Q: What does PBEsol give for EuO2SSn in #123?
A: The largest atomic spin magnetic moment is 6.547 Bohr magnetons.

Q: What does PBEsol give for ordered Mg0.25Cd0.5Zn0.25S in #156?
A: The hole conductivity effective mass (directional harmonic mean) is 0.498 m_0.

Task: estimate the r2SCAN result for Au5Cu3Sn8 in #12.
Answer: heat of formation -0.09 eV per atom

Q: What does PBE+U give for Ca3O7RuV in #107?
A: The net magnetization is 0.00 μB/atom.

Q: What does LDA give for GaSr3 in #225?
A: The average volume per atom is 33.8 Å³ per atom.

Task: estimate the Tersoff (force field) result for ordered Ge0.875Si0.125 in #156 ((0001) plane strained biaxially by +3%, remaining dimensions unchanged).
Answer: ΔE vs. the undeformed cell 23.48 meV atom⁻¹ and mean in-plane stress σ∥ (positive = tensile) 5.261 GPa

Task: estimate the PBEsol result for La2TiFeO6 in P4/mmm.
Answer: density of states at the Fermi level 0.451 states/eV per atom and spin polarisation near the Fermi level -64.87 %

Q: What does PBEsol give for BiGaO3 in I4/mcm (on the lattice of LuGaO3) (remark: doubtful)?
A: The hole conductivity effective mass (directional harmonic mean) is 1.666 m_0.

Task: estimate the LDA result for KLaO6Ti2 in #123 ((001) in-plane biaxial strain of +1%).
Answer: cell length a 3.858 Å, unit cell dimension c 7.825 Å, crystal density 5.274 g/cm3, mean distance to the closest neighbouring atom 2.082 Å, minimum distance from La to its nearest neighbors 2.631 Å and largest La–ligand distance in the first coordination shell 2.751 Å

In the lab, MnPd (Pm-3m) shows a volume of 15.63 Å³/atom (diffraction).
Q: What does RPBE give for CsCl-type MnPd?
A: The average volume per atom is 15.6 Å³ per atom.

Q: What does PET-MAD-S 1.6 (machine-learned potential) give for Sr2ZnN2 in I4/mmm?
A: The heat of formation is -0.76 eV per atom.

Task: estimate the HSE06 result for In2PSb in P-4m2.
Answer: calculated min. direct gap 0.538 eV